DFT results

Na4H2O2BrCl in Pm, monoclinic, -3% uniaxial strain along [010], other dimensions held | HSE06 (remark: without LO-TO splitting) | highest zone-center phonon: 3820 cm-1
Ba2ZnWO6 in Fm-3m, +2.4% biaxial strain in the (110) plane | HSE06 (remark: without LO-TO splitting) | highest zone-center phonon: 814 cm-1 [measured: unstrained Ba2ZnWO6 (Fm-3m): highest zone-centre phonon = 822 cm⁻¹ (powder, Raman)]
ScAgSSe in Cm, monoclinic | optPBE-vdW (remark: without LO-TO splitting) | highest zone-center phonon: 289 cm-1
MgAgZn2 in P4/mmm | LDA+SOC | calculated band gap: 0.00 eV
Ag2SiS3 in Cc, monoclinic | MS0 (remark: doubtful) | hole mass (harmonic mean over directions): 1.647 m_e
Be2Zn3Se4Te in R3m, rhombohedral, -3% biaxial strain in the (11-20) plane, other dimensions held | HSE06 | calculated smallest direct gap: 2.711 eV | energy relative to the unstrained cell: 20.58 meV/atom | mean in-plane stress, positive in tension: -5.369 GPa
CsNaZn2P2 in P-3m1, trigonal | r2SCAN | formation energy: -0.54 eV/atom
Lu3O4Br in P4/mmm, tetragonal | PBEsol (remark: doubtful: the cell is unstable against strain in DFT) | elastic constant C11: 194.9 GPa | elastic constant C12: 74.77 GPa | elastic constant C13: 19.19 GPa | elastic constant C33: 92.64 GPa | elastic constant C44: -11.90 GPa
niobium monosulfide in P-6m2, hexagonal | PET-OMAD-S (machine-learned potential) | volume: 15.2 Å³/atom [measured: volume = 15.55 Å³/atom (diffraction)]
Ta5VSe4 in Cmmm, orthorhombic | r²SCAN+rVV10 | formation energy: -0.58 eV/atom
LaAu2Zn3 in P6/mmm, hexagonal, on the lattice of LaRh2Zn3 | HSE06 | calculated band gap: 0.00 eV
Ag2B in P-3m1, trigonal | PBEsol | volume: 13.6 Å³/atom